Calculated properties

* silicon disulfide (space group I4₁/acd): r2SCAN+rVV10 total magnetic moment per atom 0.00 μB/atom
* Pd₆ZnBi (space group P4/mmm): Ziman's formula (on r2SCAN's electron-phonon coupling, with PBEsol's spin-orbit correction) r2SCAN phonon-limited temperature coefficient of resistivity α at 300 K with any correction for spin-orbit coupling 0.344 % per K
* MnFe₂TiO₆ (space group R3): r2SCAN+U maximum on-site magnetic moment 4.10 μ_B, E(lowest non-FM order) − E(FM) -142 meV per magnetic atom
* NaInTe₂ (space group I4/mcm): r2SCAN+rVV10 volume per atom 30.8 Å^3/atom [experimental value: volume = 31.53 Å³/atom (diffraction)]
* Ca₂Te₅Cl₂ (space group Cmcm): r2SCAN, for the best-conducting or the mean polarisation (remark: above a zero of ε1 at 4.19 eV that is too damped to count) energy ħω_pl of the lowest plasma resonance (highest-conductivity or mean polarisation) 4.80 eV
* PoTe₅ (space group Cmcm): rev-vdW-DF2 E_form 0.02 eV atom⁻¹
* CdGaAsTe (space group R3m): HSE volume per atom 28.5 Å^3/atom
* Cs₃(P₂O₂F₁₀)(PF₆) (space group P1̄): r2SCAN+rVV10 E_form -2.85 eV atom⁻¹
* Li₃Mg₄Al₃ (space group P6₃/mmc): r²SCAN total magnetic moment per atom 0.00 μB/atom
* PbTi3O7 (space group C2/c): r²SCAN E_form -2.91 eV atom⁻¹
* Sc4AsSe3 (space group P-3m1), (10-10) surface: GGA-PBEsol E_surf 0.87 J/m2
* V₂Se (space group P4/nmm): r2SCAN+rVV10 (remark: the magnetic order is undecided) total magnetic moment per atom 0.00 μB/atom
* Hf2Zr3Pt3 (space group P63/mcm): r²SCAN E_form -0.91 eV atom⁻¹
* CaBi₃Ge₃Sb₅O₂₄ (space group P3), temperature: 300: HSE c-axis lattice thermal conductivity at 300 K from the Boltzmann transport equation with HSE06 2.15 W/m·K
* Ti3O4 (space group Pnma): r²SCAN ρ 5.35 g cm⁻³, formation energy with respect to competing phases -4 meV/atom, energy of cohesion 6.70 eV atom⁻¹
* 1T-germanium ditelluride (space group P3̄m1): r2SCAN+D4 bulk modulus B_0 26 GPa